We ran r²SCAN on PbPt5Si [P4/mmm] and found that its room-temperature resistivity is 22 μΩ cm.
We ran r2SCAN+rVV10 on CaLiSb [F-43m] and found that its D_calc is 3.16 g cm⁻³, its energy relative to competing phases is 132 meV per atom and its cohesive energy E_c is 3.19 eV per atom.
We ran r2SCAN+rVV10 on CaTh2S3 [I4/mmm] and found that its D_calc is 7.21 g cm⁻³, its energy relative to competing phases is 45 meV per atom, its cohesive energy E_c is 6.19 eV per atom and its N(E_F) is 0.51 per eV per atom.
We ran HSE06 on AgLi2P [P6_3/mmc] and found that its volume per atom is 16 A^3/atom.
We ran r2SCAN, averaged at 300 K on PbBiVO5 [P-1] and found that its direction-averaged hole mass is 2.27 m0.
When IrBaNaH6 [F-43m] is calculated with r²SCAN, the maximum phonon frequency ω_max at the Gamma point (no NAC) is 2039 1/cm, the ν (strongest IR line) is 1669 1/cm, the fraction of the total IR intensity in the strongest line is 90 %, the IR intensity of the strongest mode is 5511 km/mol per formula unit and the volume-normalised total infrared band strength is 52.01 km/mol per Å³.
When ZrPbS3 [Pnma] is calculated with r2SCAN+rVV10, the pressure derivative of the average refractive index (dn/dP) is 14.74 10⁻³ per GPa, the maximum stress-optic constant C is 35.9 per TPa, the maximum acousto-optic figure of merit M_2 for longitudinal waves is 34.84 10⁻¹⁵ s³/kg and the max. Brillouin FOM (n⁷p²/ρv) is 2576 10⁻⁹ m² s/kg.
When CdHgNa7 [F222] is calculated with r2SCAN, for the best-conducting or the mean polarisation, the lowest plasmon excitation energy (polarization-averaged or polarized along the best-conducting direction) is 6.85 eV.
When ZnLa2BaO5 (I4/mcm) is measured, the optical gap is 4.7 eV (roughly, from a Tauc plot for an indirect gap, at an unstated temperature, by diffuse reflectance, on a powder). When ZnLa2BaO5 [I4/mcm] is calculated with PBEsol, the theoretical energy gap is 3.0 eV.
When Nb5Sb4 (I4/m) is measured, the density is 8.17 g/cm³. We ran r²SCAN on Nb5Sb4 [I4/m] and found that its D_calc is 8.18 g cm⁻³, its energy relative to competing phases is -24 meV per atom, its cohesive energy E_c is 5.07 eV per atom and its N(E_F) is 0.46 per eV per atom.
We ran PBE on Re2VNb [Fm-3m] and found that its volume per atom is 15 A^3/atom.
When EuSnBr4 [R-3m] is calculated with r2SCAN+rVV10 (remark: the magnetic order is undecided), the net magnetization is 1.2 Bohr magnetons per atom.
When Sr2TlF2 [I4/mmm] is calculated with r2SCAN+rVV10, the D_calc is 5.87 g cm⁻³, the energy relative to competing phases is 63 meV per atom and the cohesive energy E_c is 4.32 eV per atom.
We ran r2SCAN+rVV10 on Ti2ZrS6 [C2/m] (remark: without LO-TO splitting) and found that its highest-frequency Γ mode without LO–TO splitting is 375 1/cm.
We ran r2SCAN+rVV10 on TaInSe2 [P6_3/mmc] and found that its enthalpy of formation is -0.7 eV per atom.
When AuBaH [R-3m] is calculated with r²SCAN, the volume per atom is 26 A^3/atom.